formula & symmetry & functional & calculated electronic band gap [eV] & measured \\
\hline
4H-PbI$_{2}$ & - & HSE06 hybrid DFT & 2.92 & PbI2 (P63mc): band gap 2.39 eV (film, differential reflectance) \\
Zr2PN & P63/mmc & DFT (PBEsol) & 0.00 & - \\
CsAgO2 & Cmcm & r2SCAN+rVV10 & 1.49 & - \\
rhombohedral LaAlO3 & R-3c & r2SCAN meta-GGA & 4.38 & band gap 5.6 eV (single crystal, optical measurement) \\
LiSc$_{2}$Cd$_{4}$Al & P4/mmm & DFT (PBEsol) & 0.00 & - \\
CuAu$_{3}$S$_{2}$ & R$\bar{3}$m & HSE06 hybrid DFT & 2.70 & - \\
BaScInBr$_{6}$ & P2$_{1}$ & HSE06 hybrid DFT & 3.48 & - \\
Pb$_{3}$CdO$_{4}$ & P6$_{3}$/m & r2SCAN meta-GGA & 2.85 & - \\